Calculated properties

Within DFT-PBEsol, cubic HfAgCu4 (F-43m) is found to have a volume per atom of 13.5 Å³/atom.
Within hybrid DFT (HSE06), trigonal CaCo2O6 (P-31m) (remark: doubtful: the cells may be in different spin or electronic states, so their differences needn't come from the stated change) is found to have a volume per atom of 11.2 Å³/atom.
Within DFT (r2SCAN), rhombohedral Ba2LaRuO6 (R-3) (remark: not the ground state) is found to have a volume per atom of 15.7 Å³/atom. In the lab, Ba2LaRuO6 (P-1) shows a volume of 15.59 Å³/atom (diffraction).
trigonal Mg3Hg3S4Se2 (P3m1) was studied in PET-OMAD-S+D3(BJ) (machine-learned potential), where its volume per atom equals 24.2 Å³/atom.
Within rev-vdW-DF2, orthorhombic BaSeS (Cmcm) is found to have a volume per atom of 30.0 Å³/atom.
Within DFT-PBEsol, cubic InNbF6 (Fm-3m) is found to have a volume per atom of 24.9 Å³/atom.
AlAs was studied in DFT-PBEsol, where its volume per atom equals 22.8 Å³/atom. Experimentally, it has a volume of 22.67 Å³/atom (diffraction).
LaAuSe2 (Pnnm) was studied in DFT-PBEsol, where its volume per atom equals 27.3 Å³/atom.
tetragonal SnSi2 (I-4m2) was studied in PET-OMAD-S (machine-learned potential), where its volume per atom equals 24.4 Å³/atom.
Within DFT-PBEsol, rhombohedral BaHfBi2 (R-3m) is found to have a volume per atom of 32.8 Å³/atom.
Within DFT-PBEsol, orthorhombic CsHg2InSe4 (I222) is found to have a volume per atom of 32.9 Å³/atom.
Within hybrid DFT (HSE06), Na3Sc2AlSb3H3 (R3) is found to have a volume per atom of 22.4 Å³/atom.
monoclinic Ti7MnGe4 (C2/m) was studied in hybrid DFT (HSE06), where its volume per atom equals 15.3 Å³/atom.
tetragonal Co2RhAl (P4/mmm) was studied in r2SCAN-L, where its volume per atom equals 12.4 Å³/atom.
monoclinic SrSbN (P21/m) was studied in r2SCAN+D3(BJ)-ATM, where its volume per atom equals 23.7 Å³/atom.
Within DFT (r2SCAN), orthorhombic Ca2PtO4 (Cmmm) is found to have a volume per atom of 14.5 Å³/atom.
orthorhombic HfGe2 (Cmcm) (-4.5% biaxial strain in the (010) plane) was studied in DFT-PBEsol, where its volume per atom equals 16.6 Å³/atom. In experiments on unstrained HfGe2 (Cmcm), the volume is 18.03 Å³/atom (diffraction).
Within DFT (LDA), hexagonal NiCo2SiGe (P-6m2) (at 6 GPa) is found to have a volume per atom of 11.4 Å³/atom.
trigonal RbPbSbCl6 (P312) was studied in DFT-PBEsol, where its volume per atom equals 35.1 Å³/atom.
Within DFT (LDA), trigonal Be2CdZn3Te6 (P3m1) is found to have a volume per atom of 25.9 Å³/atom.
Within DFT-PBEsol, gamma-Si3N4 (Fd-3m) (+1.6% uniaxial strain along [001]) is found to have a volume per atom of 8.4 Å³/atom. In experiments on unstrained Si3N4 (P63/m), the volume is 10.39 Å³/atom (150 K, diffraction).
AgIrCu (P4/nmm) was studied in DFT (r2SCAN), where its volume per atom equals 14.3 Å³/atom.
Within MACE-MPA-0+D3(BJ) (machine-learned potential), rhombohedral LaAlPAs (R3m) is found to have a volume per atom of 28.1 Å³/atom.
orthorhombic La2Pd2Sn (Immm) was studied in DFT-PBEsol, where its volume per atom equals 23.5 Å³/atom.